Computed values

According to DFT (r2SCAN), orthorhombic Cd2Ni3Pt3 (Pmmm, orthorhombic) has a unit-cell edge length a of 3.842 Å, a lattice parameter b of 3.941 Å, a c-axis length of 7.667 Å, a D_calc of 14.10 g/cm3 and an average nearest-neighbour interatomic distance of 2.698 Å.
At the DFT (PBEsol) level, tetragonal Ga2CuIr2FeTi2 (P-4m2, tetragonal) (P-4m2 configuration, 67% heteroatomic pairs) shows a unit-cell edge length a of 4.299 Å, a c-axis length of 5.871 Å, a D_calc of 11.31 g/cm3 and an average nearest-neighbour interatomic distance of 2.592 Å.
According to HSE06+D3, monoclinic C6F4I2 (P2_1/c, monoclinic) ((001) biaxial strain, ε = -1%) has a unit-cell edge length a of 8.064 Å, a lattice parameter b of 5.998 Å, a c-axis length of 9.412 Å, a D_calc of 2.982 g/cm3, an average nearest-neighbour interatomic distance of 1.466 Å and a minimum first-shell distance around F of 1.336 Å. As measured, C6F4I2 (P21/c) has a = 6.219, b = 11.617, c = 5.788 Å (180 K, X-ray diffraction, on the paper's own axes).
According to DFT (PBEsol), tetragonal NiCo5Fe2 (I4/mmm, tetragonal) (uniaxial strain ε = -2% along [001]) has a unit-cell edge length a of 4.968 Å, a c-axis length of 6.822 Å, a D_calc of 9.172 g/cm3, an average nearest-neighbour interatomic distance of 2.448 Å, a minimum first-shell distance around Fe of 2.448 Å and a distance from Fe to its farthest first-shell neighbor of 2.484 Å.
According to DFT (r2SCAN), tetragonal InAg2SbSe4 (I-4m2, tetragonal) ((001) biaxial strain, ε = +1%) has a unit-cell edge length a of 5.712 Å, a c-axis length of 11.45 Å, a D_calc of 6.832 g/cm3, an average nearest-neighbour interatomic distance of 2.822 Å, a minimum first-shell distance around Ag of 2.856 Å and a distance from Ag to its farthest first-shell neighbor of 2.952 Å.
According to DFT (r2SCAN), tetragonal Mo3Ta2 (I4/mmm, tetragonal) has a unit-cell edge length a of 3.197 Å, a c-axis length of 16.07 Å, a D_calc of 13.14 g/cm3 and an average nearest-neighbour interatomic distance of 2.745 Å.
According to HSE06+D3, monoclinic TiSeS4 (P2/m, monoclinic) ((100) biaxial strain, ε = -1.2%) has a unit-cell edge length a of 5.865 Å, a lattice parameter b of 3.406 Å, a c-axis length of 6.009 Å, a D_calc of 3.529 g/cm3, an average nearest-neighbour interatomic distance of 2.411 Å and a minimum first-shell distance around Se of 2.436 Å.
At the hybrid DFT (HSE06) level, monoclinic Pb5SrTe6 (C2/m, monoclinic) ((001) biaxial strain, ε = -3%) shows a unit-cell edge length a of 7.786 Å, a lattice parameter b of 13.49 Å, a c-axis length of 8.224 Å, a D_calc of 7.657 g/cm3, an average nearest-neighbour interatomic distance of 3.229 Å and a minimum first-shell distance around Sr of 3.275 Å.